With PBEsol, we obtain for a neutral Si vacancy (site 2 of 5) in GeSi4 in I-4m2 (50-atom cell) a calculated gap between filled and empty levels of 0.000 eV.

With LDA+U, we obtain for a neutral magnesium self-interstitial in MgMnCr4Se8 in No. 216 (28-atom cell) a calculated gap between filled and empty levels of 0.000 eV.

Calculations on gold incorporated on the magnesium sublattice in MgC2 in No. 136 (12.5% Au) with HSE06 yield a calculated gap between filled and empty levels of 0.983 eV, a net spin moment of the cell of 1 μB and a largest spin moment on one atom of 0.391 μB.

Calculations on vanadium incorporated on the zirconium sublattice in Ba2ZrPdO6 in No. 225 (1 in 4) with optB88-vdW+U yield a calculated gap between filled and empty levels of 0.000 eV.

Calculations on Sb substituting for As (site 2 of 3) in In6NAs5 in Cm (1 in 15) with HISS yield a calculated gap between filled and empty levels of 0.028 eV.

With DD-RSH-CAM, we obtain for a neutral vacant bromine site in Cs2NaFeBr6 in No. 139 (30-atom cell) (remark: not the ground state) a calculated gap between filled and empty levels of 3.132 eV, a net spin moment of the cell of 14 μB and a largest spin moment on one atom of 4.395 μB.

Calculations on beryllium incorporated on the aluminum sublattice in Ga3AlPAs3 in No. 7 (1 in 4) with LDA yield a calculated gap between filled and empty levels of 0.000 eV.

With HSE06, we obtain for tin incorporated on the indium sublattice (site 3 of 3) in In3GaAs4 in No. 115 (1 in 12) a calculated gap between filled and empty levels of 0.000 eV and a calculated widest gap near the Fermi level of 0.203 eV. In experiments on undoped In3GaAs4 (alloy, F-43m), the band gap is 0.57 eV (13 K, photoluminescence).

Calculations on Ni substituting for Bi in Bi4Si3O12 in I-43d (1 in 8) with PBEsol yield a calculated gap between filled and empty levels of 0.000 eV.

Calculations on bismuth incorporated on the tellurium sublattice in CdZn2STe2 in No. 21 (25% Bi) with r²SCAN+SOC yield a calculated gap between filled and empty levels of 0.000 eV.

With PBE0, we obtain for gadolinium incorporated on the cadmium sublattice in Cu2CdSiS4 in No. 31 (1 in 4) a calculated gap between filled and empty levels of 0.000 eV.

Calculations on In substituting for Ga (site 1 of 5) in Ga5AlAs4Sb2 in P3m1 (1 in 20) with optPBE-vdW yield a calculated gap between filled and empty levels of 0.000 eV.